r²SCAN predicts that RbCaSbCl6 (space group P312) has a cell volume per atom of 33.9 Å³/atom.

Measurements on unstrained TeO2 (alpha-TeO2 (paratellurite), P41212) find a smallest direct gap of 3.79 eV (powder, diffuse reflectance spectroscopy). HSE gives gamma-TeO2 (-2% uniaxial strain along [001]) a computed min. direct gap of 4.520 eV, a median optical transition energy of 8.214 eV, a strain energy Es of 0.902 meV atom⁻¹ and a stress along the uniaxial loading direction (positive for tension) of -0.850 GPa.

PET-OMat-S (machine-learned potential) gives MgNa2SnTe4 (space group I-4) (remark: doubtful: it relaxed to a cell whose proportions differ from the given one's by over 8%) a bulk modulus K of 20 GPa.

r²SCAN predicts that RuRh2In3 (space group I4/mmm) (+2.25% biaxial strain in the (001) plane) has a computed E_gap of 0.00 eV.

GGA-PBEsol gives Pu4BiN3 (space group Pm-3m) a mass density of 12.96 g/cm³, an average nearest-neighbour interatomic distance of 2.699 Å, a lattice constant a of 5.398 Å and a mean bond length between the N site and its 6 nearest neighbours of 2.699 Å.

r²SCAN gives NaNbWO6 (space group P-421m) (-1% biaxial strain in the (001) plane) a mh* (harmonic average over directions) of 3.023 m0, a strain energy Es of 2.449 meV atom⁻¹ and a ⟨σ∥⟩ (tension positive) of -2.810 GPa.

SevenNet-l3i5 (machine-learned potential) predicts that W2MoSe4Te2 (space group P3m1) (remark: doubtful: it includes the strain energy of another functional's geometry) has a formation energy from the elements of -0.45 eV per atom.

r²SCAN gives AgCu2In5 (space group Cm) (-2.4% biaxial strain in the (001) plane, other dimensions held) an average nearest-neighbour interatomic distance of 2.772 Å, a min. Ag–1NN distance of 2.795 Å and a distance from Ag to its farthest first-shell neighbor of 3.086 Å.

rVV10 predicts that Ge5H10N2Te2 (space group C2/c) (at 6 GPa) has a cell volume per atom of 12.8 Å³/atom.

GGA-PBEsol predicts that Ba2UCoO6 (space group Fm-3m) has a cell volume per atom of 14.1 Å³/atom.

GGA-PBEsol predicts that Sr2ZrPt3Sb4 (space group P-4m2) (+2.4% biaxial strain in the (001) plane) has a computed E_gap of 0.00 eV.

HSE gives LiGaSe2 (space group I-42d) an effective mass of electrons of 0.26 m0.

HSE gives LiScPb2O6 (space group R3) (remark: doubtful) a mh* (harmonic average over directions) of 3.355 m0.

r²SCAN predicts that Lu2Mo2C3 (space group C2/m) (+1.5% biaxial strain in the (001) plane) has a reflectivity R(λ = 589 nm) of 44.59 %, a 589 nm refractive index of 3.246, an Im(ñ) at 589 nm of 2.325, a 193 nm refractive index of 2.102 and an Im(ñ) at 193 nm of 2.034.

HSE gives MnBeSeTe (space group P3m1) (on the lattice of ZnBeSeTe) a maximum local spin moment of 4.477 μB.

HSE predicts that K2NaLaF6 (space group I4/m) (-0.75% biaxial strain in the (001) plane) has a computed min. direct gap of 8.372 eV.

WC gives CaMoF6 (space group Fm-3m) a computed E_gap of 0.00 eV.

HSE06+D3(BJ) gives HfZrV2Se8 (space group P2/m) (at 1 GPa) a magnetic moment per atom of 0.19 μB/atom.

LDA predicts that La2Pt3In3 (space group Amm2) has a formation energy from the elements of -0.71 eV per atom.

HSE predicts that Cr2NiAu (space group P4/mmm) (+2.4% uniaxial strain along [110]) (remark: doubtful) has a strain energy Es of 2.163 meV atom⁻¹ and a stress along the uniaxial loading direction (positive for tension) of 2.006 GPa.

r²SCANh predicts that LaSiO (space group R-3m) has a computed E_gap of 1.06 eV.

r²SCAN gives LaTlTe2 (space group R-3m) a second-order elastic constant C13 of 22.27 GPa, a second-order elastic constant C33 of 45.52 GPa, a second-order elastic constant C44 of 22.75 GPa, a Poisson's ratio (Hill) of 0.264, a polycrystalline longitudinal elastic wave velocity vl of 2.874 km s⁻¹ and a transverse elastic wave velocity in the polycrystal of 1.629 km s⁻¹.

r²SCAN gives Pb2TiRuO6 (space group P4/mmm) a magnetic moment per atom of 0.20 μB/atom.

GGA-PBEsol predicts that SrCuSn2Ge (space group I4mm) has a wavenumber of the lowest-lying optical phonon at the Brillouin zone centre (negative if imaginary) of 76.82 cm-1.

r²SCAN+D3(BJ) predicts that C22H12S2 (space group P21) (+4.5% shear strain between [010] and [100]) (remark: doubtful: this method may have relaxed the cell to another structure than the given one) has an effective mass of electrons of 2.27 m0.

r²SCAN gives Fe2NiPd (space group P4/nmm) a formation energy from the elements of -0.09 eV per atom.

GGA-PBEsol gives Ta2Sb2SO (space group P-1) a formation energy from the elements of -0.75 eV per atom.

optB88-vdW gives Fe5CoNi (space group Cm) (-4.5% biaxial strain in the (100) plane) a DOS within ~0.2 eV of EF of 0.957 states/eV per atom, a spin polarization P close to the Fermi level of -57.61 % and a maximum local spin moment of 2.641 μB.

r²SCAN+D3(BJ) gives TiMoS2Te2 (space group P3m1) a mass density of 5.759 g/cm³, an average nearest-neighbour interatomic distance of 2.528 Å, a lattice constant a of 3.438 Å, a unit-cell edge length c of 13.05 Å and a mean bond length between the Ti site and its 3 nearest neighbours of 2.385 Å.

MGGAC predicts that Cu3ZnAl2 (space group Imma) has a DOS within ~0.4 eV of EF of 0.162 states/eV per atom.

GGA-PBEsol gives Sn3SeTe2 (space group Immm) a computed E_gap of 0.00 eV.

mBJ predicts that KInC2O6 (space group R-3) (remark: doubtful) has an effective mass of electrons of 1.10 m0.